LAK run on Ag2Cu2Al in I4mm, neutral Cu vacancy (8-fold site), 25-atom cell finished: density of states N(E) averaged over approximately EF ± 0.4 eV = 0.254 states/eV per atom
GGA-PBE run on Cu2O in Pn-3m finished: V/N = 13.4 Å3/atom [lab value: volume 12.97 Å³/atom (diffraction)]
WC run on orthorhombic IrNiGaBi(100) in #31, 7.8 Å film finished: calculated band gap = 0.00 eV
GGA-PBE run on tetragonal BaPbSn₂O₆ in #121 finished: hole effective mass (harmonic mean over directions) = 1.808 m₀